Calculated properties

Compound  Symmetry  Case  measured  Method  Remark  Result
VTa2NbC4  Pmm2  -  -  r²SCAN  -  unit-cell edge length a 3.125 Å; b 4.404 Å; c-axis length 6.232 Å; D_calc 10.72 g/cm³; mean nearest-neighbor separation 2.180 Å; d_min(C–first shell) 2.162 Å
Ag3In  P-3m1  biaxially strained by -2.4% in the (0001) plane  -  r²SCAN  -  unit-cell edge length a 2.955 Å; c-axis length 9.712 Å; D_calc 9.913 g/cm³; mean nearest-neighbor separation 2.906 Å; d_min(In–first shell) 2.955 Å; maximum first-shell In–neighbour separation r_max 3.046 Å
HfWTi2O8  Cmmm  -2% uniaxial strain along [100]  -  r²SCAN  -  unit-cell edge length a 6.475 Å; b 6.659 Å; c-axis length 6.148 Å; D_calc 7.342 g/cm³; mean nearest-neighbor separation 1.970 Å; d_min(O–first shell) 1.953 Å
GaAlO3  R3c  -3% strain applied along the [0001] axis  -  GGA-PBE  -  unit-cell edge length a 4.971 Å; c-axis length 12.95 Å; D_calc 5.204 g/cm³; mean nearest-neighbor separation 1.895 Å; d_min(O–first shell) 1.887 Å; maximum first-shell O–neighbour separation r_max 2.112 Å
CrNbN2  P4/mmm  +1.6% strain applied along the [001] axis  -  GGA-PBEsol  -  unit-cell edge length a 3.020 Å; c-axis length 4.287 Å; D_calc 7.344 g/cm³; mean nearest-neighbor separation 2.135 Å; d_min(N–first shell) 2.135 Å; maximum first-shell N–neighbour separation r_max 2.143 Å
MnFe5Se6  P-3m1  biaxially strained by +2.4% in the (0001) plane  -  LDA  -  unit-cell edge length a 3.567 Å; c-axis length 15.07 Å; D_calc 8.077 g/cm³; mean nearest-neighbor separation 2.389 Å; d_min(Se–first shell) 2.352 Å; maximum first-shell Se–neighbour separation r_max 2.495 Å
MoWS4  P-6m2  +1% biaxial strain in the (0001) plane  -  PBE+D3(BJ)  -  unit-cell edge length a 3.183 Å; c-axis length 12.08 Å; D_calc 6.393 g/cm³; mean nearest-neighbor separation 2.410 Å; d_min(W–first shell) 2.414 Å; maximum first-shell W–neighbour separation r_max 2.414 Å
GeSi2N4  P21/m  -  -  GGA-PBE  -  unit-cell edge length a 7.793 Å; b 2.985 Å; c-axis length 7.824 Å; D_calc 3.881 g/cm³; mean nearest-neighbor separation 1.758 Å; angle between the a and c axes of the conventional cell 119.7 deg
GdAuIn  P-62m  -  a = 7.698, c = 3.978 Å (diffraction)  GGA-PBE  -  unit-cell edge length a 7.782 Å; c-axis length 4.089 Å; D_calc 10.90 g/cm³; mean nearest-neighbor separation 2.965 Å
In4Al3P3As4  R3m  biaxially strained by +0.5% in the (0001) plane  -  GGA-PBEsol  -  unit-cell edge length a 4.138 Å; c-axis length 70.42 Å; D_calc 4.451 g/cm³; mean nearest-neighbor separation 2.472 Å; d_min(As–first shell) 2.504 Å; maximum first-shell As–neighbour separation r_max 2.636 Å
Mg4Se3Te  Cm  +3% biaxial strain in the (001) plane  -  GGA-PBEsol  -  unit-cell edge length a 16.20 Å; b 4.438 Å; c-axis length 7.297 Å; D_calc 3.367 g/cm³; mean nearest-neighbor separation 2.614 Å; d_min(Mg–first shell) 2.588 Å
TaWMoS6  P3m1  biaxially strained by +1.5% in the (0001) plane  -  r2SCAN+D3(BJ)  -  unit-cell edge length a 3.271 Å; c-axis length 18.19 Å; D_calc 6.437 g/cm³; mean nearest-neighbor separation 2.435 Å; d_min(W–first shell) 2.426 Å; maximum first-shell W–neighbour separation r_max 2.428 Å
ordered GaP0.25As0.75  R3m  biaxially strained by +1% in the (0001) plane  -  GGA-PBE  -  unit-cell edge length a 4.061 Å; c-axis length 39.24 Å; D_calc 4.752 g/cm³; mean nearest-neighbor separation 2.459 Å; d_min(Ga–first shell) 2.390 Å; maximum first-shell Ga–neighbour separation r_max 2.490 Å
MgO (magnesium oxide)  Fm-3m  biaxially strained by +2.4% in the (111) plane  unstrained MgO (Fm-3m): a = 4.213 Å (bulk); unstrained MgO (periclase, Fm-3m): density 3583 kg/m³, or 3.583 g/cm³  GGA-PBE  -  unit-cell edge length a 4.304 Å; D_calc 3.360 g/cm³; mean nearest-neighbor separation 2.152 Å; d_min(Mg–first shell) 2.152 Å; maximum first-shell Mg–neighbour separation r_max 2.152 Å; out-of-plane strain ε⊥ for the (111) orientation -0.798 %
Li6CoMnN4  I222  biaxially strained by +0.75% in the (001) plane  -  GGA-PBEsol  doubtful  unit-cell edge length a 4.666 Å; b 4.787 Å; c-axis length 9.376 Å; D_calc 3.355 g/cm³; mean nearest-neighbor separation 1.965 Å; d_min(Li–first shell) 2.023 Å
NaAgTa2O6  R3  at 2 GPa  -  GGA-PBEsol  -  unit-cell edge length a 5.474 Å; c-axis length 13.64 Å; D_calc 8.285 g/cm³; mean nearest-neighbor separation 2.055 Å; mean bond length between the Ta site and its 6 nearest neighbours 1.982 Å
Zr5C3Si2  C2/m  at 3 GPa  -  LDA  -  unit-cell edge length a 5.649 Å; b 3.262 Å; c-axis length 16.08 Å; D_calc 6.189 g/cm³; mean nearest-neighbor separation 2.367 Å
MgZnSiO4  Imma  -0.8% biaxial strain in the (001) plane  -  GGA-PBEsol  -  unit-cell edge length a 5.584 Å; b 5.713 Å; c-axis length 8.593 Å; D_calc 4.404 g/cm³; mean nearest-neighbor separation 1.852 Å; d_min(Zn–first shell) 2.024 Å
La2RuAlO6  R-3  -  -  GGA-PBEsol  -  unit-cell edge length a 5.533 Å; c-axis length 13.01 Å; D_calc 7.246 g/cm³; mean nearest-neighbor separation 2.012 Å; d_min(O–first shell) 1.895 Å; maximum first-shell O–neighbour separation r_max 2.032 Å
TaNb3VN5  R3m  at 4 GPa  -  GGA-PBEsol  -  unit-cell edge length a 3.047 Å; c-axis length 37.23 Å; D_calc 9.661 g/cm³; mean nearest-neighbor separation 2.136 Å
Pt4Au3Ag2Sn3  P-3m1  at 6 GPa  -  GGA-PBEsol  -  unit-cell edge length a 4.543 Å; c-axis length 11.26 Å; D_calc 16.04 g/cm³; mean nearest-neighbor separation 2.734 Å; d_min(Au–first shell) 2.730 Å; maximum first-shell Au–neighbour separation r_max 3.263 Å
BaZrTe6  Amm2  -0.75% biaxial strain in the (001) plane  -  PBE+D3(BJ)  -  unit-cell edge length a 4.268 Å; b 4.282 Å; c-axis length 26.14 Å; D_calc 6.911 g/cm³; mean nearest-neighbor separation 3.065 Å; d_min(Zr–first shell) 2.934 Å
CuAu-ordered GaP0.5As0.5  -  -  -  GGA-PBEsol  -  unit-cell edge length a 3.923 Å; c-axis length 5.550 Å; D_calc 4.770 g/cm³; mean nearest-neighbor separation 2.388 Å
Ge2Bi2SeSTe3  Cm  P = 2 GPa  -  GGA-PBEsol  -  unit-cell edge length a 13.02 Å; b 5.840 Å; c-axis length 9.166 Å; D_calc 7.083 g/cm³; mean nearest-neighbor separation 2.713 Å; d_min(Ge–first shell) 2.390 Å